DFT results

## Y₂Fe₄Si₃Ge (space group No. 38)
HISS+SOC results
computed Eg: 0.00 eV

## SrHOI (space group No. 186), pressure: 6 GPa
DFT (PBEsol) results
computed Eg: 3.94 eV

## SrGaAlS₄ (space group No. 125), cell parameters taken from BaGaAlS₄
HLE16 results
computed Eg: 3.48 eV

## Na₂AlGaS₄ (space group No. 82)
hybrid DFT (HSE06) results
computed Eg: 4.28 eV

## B1 cadmium sulfide, uniaxial strain ∥ [001]: +1.5%
PBEsol+D3(BJ) results
computed Eg: 0.00 eV
measured: unstrained CdS (phase not stated): band gap 2.42 eV (direct, bulk)

## Ag2HgSnS4 (space group I-42m)
hybrid DFT (HSE06) results
computed Eg: 1.01 eV
measured: Ag2HgSnS4 (wurtzite-stannite, Pmn21): band gap 1.32 eV

## MnBeGeSiAs4 (space group I-4)
BLYP results
computed Eg: 0.00 eV

## TaNbGe2Si2 (space group Amm2)
DFT (PBEsol) results
computed Eg: 0.00 eV

## LaYPd₂Ga₂ (space group No. 164)
hybrid DFT (HSE06) results
computed Eg: 0.00 eV

## Gd₃GaO (space group No. 221), uniaxial strain ∥ [001]: -3.6%
WC results
remark: not the ground state
computed Eg: 0.00 eV

## BaSrPt₂Ge₆ (space group No. 38), uniaxial strain ∥ [001]: -1%
rev-vdW-DF2 results
computed Eg: 0.00 eV

## Au₂ZnSnS₃Te (space group No. 8), cell parameters taken from Au₂CdSnS₃Te
WC results
computed Eg: 0.00 eV

## Pb₂Fe₂OS₂F₂ (space group No. 139)
MS0 results
computed Eg: 0.00 eV

## NiAs-type magnesium selenide (space group No. 194), under biaxial strain of +3% in the (0001) plane, other dimensions fixed
DFT-LDA results
computed Eg: 1.71 eV
measured: unstrained MgSe (zinc blende, F-43m): band gap 4.05 eV (300 K)

## SrNbNO₂ (space group No. 108)
hybrid DFT (HSE06) results
computed Eg: 2.79 eV
measured: SrNbNO2 (alloy, I4/mcm): band gap 1.9 eV (optical absorption edge)

## InGaN₂ (space group No. 160)
DFT-LDA results
remark: doubtful: the gap is so narrow that the bands may be crossed or inverted
computed Eg: 0.14 eV
measured: In0.5Ga0.5N (alloy, wurtzite, P63mc): band gap 1.75 eV (film, 295 K, optical absorption)

## AgGeSiAs₃ (space group No. 1)
hybrid DFT (HSE06) results
computed Eg: 0.00 eV

## BPO₄ (boron phosphate) (space group No. 216)
hybrid DFT (HSE06) results
computed Eg: 7.76 eV

## Sn2PbSi5 (space group P-42m), -1.5% uniaxial strain along [001]
hybrid DFT (HSE06) results
computed Eg: 0.40 eV

## Rb₄Pd₂AsP₃ (space group No. 6)
rev-vdW-DF2 results
computed Eg: 0.88 eV

## CsRbK₂Br₄ (space group No. 10)
hybrid DFT (HSE06) results
computed Eg: 5.38 eV

## KLiCdS₂ (space group No. 156)
hybrid DFT (HSE06) results
computed Eg: 2.73 eV

## LaScTa₂O₈ (space group No. 5), (100) in-plane biaxial strain of -2%
hybrid DFT (HSE06) results
computed Eg: 5.36 eV

## GePb₂Te₃ (space group No. 164), pressure: 6 GPa
DFT-LDA results
computed Eg: 0.19 eV

## TiSn₂Se₆ (space group No. 12), under biaxial strain of -3% in the (001) plane, other dimensions fixed
hybrid DFT (HSE06) results
remark: doubtful
computed Eg: 0.30 eV

## MgZn5Se6 (space group P3m1), on the lattice of MgZn5S6
GW (G0W0 from HSE06) results
computed Eg: 3.71 eV

## K₂CdGeSe₄ (space group No. 82)
DFT-LDA results
computed Eg: 1.49 eV

## InGa₂P₃ (space group No. 119), (001) in-plane biaxial strain of +1.2%
DD-RSH-CAM results
computed Eg: 1.90 eV

## V₃GaO₆ (space group No. 146), cell parameters taken from ScV₃O₆
HISS results
remark: doubtful
computed Eg: 3.47 eV

## InGa₄PAs₄ (space group No. 160), (0001) in-plane biaxial strain of +1.5%
PBEsol+D3 results
remark: doubtful: the gap is so narrow that the bands may be crossed or inverted
computed Eg: 0.07 eV

## Sn₃Pb₃S₂Se₄ (space group No. 5)
TPSSh results
remark: doubtful: the run may have ended in a false, metastable or unconverged electronic or spin state
computed Eg: 0.16 eV

## Sr₂PtPd (space group No. 225)
DFT (r2SCAN) results
computed Eg: 0.00 eV